Hf₂CrN₃ (Immm, #71), biaxially strained by -1.5% in the (001) plane | DFT-PBEsol | wavenumber of the lowest-lying optical phonon at the Brillouin zone centre (negative if imaginary): 135.8 cm-1
8H-SiC (P63mc) | DD-r²SCANH | calculated E_gap: 2.98 eV [measured: band gap 2.8 eV (8-layer polytype, optical)]
TaRh₂ (P6₃/mmc, #194) | PBEsol+DMFT | long-time d-shell moment in the paramagnet (maximum over sites): 0.088 μ_B | highest instantaneous on-site magnetic moment of the d electrons: 1.252 μ_B | mass enhancement m*/m: 1.088
TiPdSi (P6̄2m, #189) | SCAN+rVV10 | formation enthalpy: -0.91 eV atom⁻¹
Y₃Ir₂Zn (P4/mmm, #123) | DFT (LDA) (remark: doubtful) | D(E) averaged from about 0.2 eV below to about 0.2 eV above E_F: 0.553 states/eV per atom
La₅Ag (P4/mmm, #123), biaxially strained by +3% in the (110) plane | HSE12s | wavenumber of the lowest-lying optical phonon at the Brillouin zone centre (negative if imaginary): 38.14 cm-1
ZrPt₂S₂Se₄ (P3m1, #156) | vdW-DF2 (remark: doubtful: it includes the strain energy of another functional's geometry) | formation enthalpy: -0.63 eV atom⁻¹
FeCu₄S₄ (I4̄2m, #121), pressurized to 3 GPa | PET-OMat-S (machine-learned potential) (remark: without LO-TO splitting) | highest Γ-point phonon frequency: 354 cm-1
Ru₂GeGa (P4/mmm, #123) | PET-OMat-S (machine-learned potential) | arithmetic mean of the Voigt and Reuss shear moduli: 64.85 GPa | polycrystalline Young's modulus (Hill): 175.5 GPa | second-order elastic constant C11: 343.3 GPa | second-order elastic constant C12: 128.4 GPa | second-order elastic constant C13: 128.2 GPa | second-order elastic constant C33: 333.5 GPa
Cu2ZnGeTe4 (I-42m) | DFT-PBEsol | atomic volume: 26.6 Å^3/atom
TaZnGaSi (I4̄m2, #119) | DFT-HSE06 | formation enthalpy: -0.15 eV atom⁻¹
WRh2Al (P4/mmm) | DFT-PBEsol (remark: without LO-TO splitting) | highest Γ-point phonon frequency: 346 cm-1